{"compound": "cubic KMnCl3", "system": "at 2 GPa", "method": "r2SCAN", "cell volume per atom [A^3/atom]": 23.8}
{"compound": "La2InO2 (lanthanum indium oxide)", "space_group": "I4/mmm", "system": "+1.6% biaxial strain in the (001) plane", "method": "HSEsol", "cell volume per atom [A^3/atom]": 24.2}
{"compound": "intermetallic HfFe2", "space_group": "Fd-3m", "method": "MS-B86bl", "cell volume per atom [A^3/atom]": 14.0}
{"compound": "intermetallic KHg4Bi3", "space_group": "P4/mmm", "method": "PBEsol", "cell volume per atom [A^3/atom]": 31.4}
{"compound": "Pb2Ca2Sb2Se", "space_group": "I4/mmm", "method": "WC", "cell volume per atom [A^3/atom]": 33.1}
{"compound": "Sn", "space_group": "P63/mmc", "method": "GFN1-xTB (tight binding)", "cell volume per atom [A^3/atom]": 34.5, "experiment": "Sn (I41/amd): volume = 27.06 Å³/atom (298 K, diffraction)"}
{"compound": "Ge6Se5Te", "space_group": "C2/m", "system": "+1% uniaxial strain along [010]", "method": "MACE-MPA-0 (machine-learned potential)", "cell volume per atom [A^3/atom]": 23.8}
{"compound": "CsCuCoS2 (cesium copper cobalt sulfide)", "space_group": "I-4m2", "system": "+1.5% uniaxial strain along [001]", "method": "PBEsol", "cell volume per atom [A^3/atom]": 20.5}
{"compound": "MgCoC4N4Se4", "space_group": "I-4", "method": "MACE-MPA-0 (machine-learned potential)", "cell volume per atom [A^3/atom]": 24.1}
{"compound": "ScSbSe3", "space_group": "Cc", "method": "PBEsol", "cell volume per atom [A^3/atom]": 26.3}
{"compound": "TiC (titanium carbide)", "space_group": "P-6m2", "method": "WC", "cell volume per atom [A^3/atom]": 10.6, "experiment": "TiC (Fm-3m): volume = 10.13 Å³/atom (diffraction)"}
{"compound": "BaYSe2H", "space_group": "P4/mmm", "method": "PET-MAD-S 1.6+D3(BJ) (machine-learned potential)", "cell volume per atom [A^3/atom]": 26.1}
{"compound": "C14H16Cl2N2O6", "space_group": "P-1", "system": "at 1 GPa", "method": "r2SCAN+D3(BJ)", "cell volume per atom [A^3/atom]": 8.8, "experiment": "C14H16Cl2N2O6 (P-1) at ambient pressure: volume = 9.91 Å³/atom (180 K, diffraction)"}
{"compound": "chalcopyrite CuBSe2", "space_group": "I-42d", "system": "-0.5% biaxial strain in the (100) plane", "method": "PBEsol", "cell volume per atom [A^3/atom]": 16.5}
{"compound": "Cu6NAsBi2", "space_group": "Fm-3m", "method": "PBEsol", "cell volume per atom [A^3/atom]": 16.1}
{"compound": "TaNb6WC4 (tantalum niobium tungsten carbide)", "space_group": "P3m1", "system": "+1% biaxial strain in the (0001) plane", "method": "PBEsol", "cell volume per atom [A^3/atom]": 13.8}
{"compound": "Cs3RbK2BiAs", "space_group": "P3m1", "method": "PBEsol", "cell volume per atom [A^3/atom]": 46.2}
{"compound": "ordered Ta0.5Nb0.5As", "space_group": "Imm2", "method": "PET-OMat-S (machine-learned potential)", "cell volume per atom [A^3/atom]": 17.7}
{"compound": "Pt3Ni3Cd2", "space_group": "Pmmm", "method": "PBEsol", "cell volume per atom [A^3/atom]": 14.2}
{"compound": "As4Te3", "space_group": "R-3m", "system": "+0.8% biaxial strain in the (0001) plane", "method": "PBEsol", "cell volume per atom [A^3/atom]": 25.1}
{"compound": "LiIn2S3I", "space_group": "Cm", "method": "r2SCAN", "cell volume per atom [A^3/atom]": 27.5}
{"compound": "bunsenite (NiO)", "system": "+1.6% biaxial strain in the (001) plane", "method": "PBEsol", "remark": "not the ground state; doubtful", "cell volume per atom [A^3/atom]": 8.8, "experiment": "unstrained NiO (Fm-3m): volume = 9.11 Å³/atom (diffraction)"}
{"compound": "Pd8CuAuIn6", "space_group": "I4/mmm", "method": "PET-OMat-S (machine-learned potential)", "cell volume per atom [A^3/atom]": 17.3}
{"compound": "Sr3Al3Si2SbO14", "space_group": "P321", "method": "r2SCAN", "cell volume per atom [A^3/atom]": 12.8}
{"compound": "MgPd5AlGa", "space_group": "I4mm", "method": "MS0", "cell volume per atom [A^3/atom]": 14.5}
{"compound": "Ba3ZnAs2O", "space_group": "P4/mmm", "system": "at 1 GPa", "method": "r2SCAN", "cell volume per atom [A^3/atom]": 32.4}
{"compound": "intermetallic NiSn", "space_group": "C2/m", "method": "PBEsol", "cell volume per atom [A^3/atom]": 16.2, "experiment": "NiSn (P63/mmc): volume = 18.18 Å³/atom (diffraction)"}
{"compound": "Ta7Pd", "space_group": "Pm-3", "method": "SevenNet-0 (machine-learned potential)", "cell volume per atom [A^3/atom]": 18.2}
{"compound": "BaSrZr2O6 (barium strontium zirconium oxide)", "space_group": "Imm2", "system": "+1% uniaxial strain along [100]", "method": "rSCAN", "cell volume per atom [A^3/atom]": 14.4}
{"compound": "RbAuH2S2", "space_group": "Pm", "method": "PBEsol", "cell volume per atom [A^3/atom]": 21.2}
{"compound": "intermetallic Co3PdNi4", "space_group": "C2/m", "method": "EAM (force field)", "cell volume per atom [A^3/atom]": 11.6}
{"compound": "Ge2Sn3ZnO6", "space_group": "P4mm", "system": "at 1 GPa", "method": "r2SCAN+rVV10", "cell volume per atom [A^3/atom]": 15.2}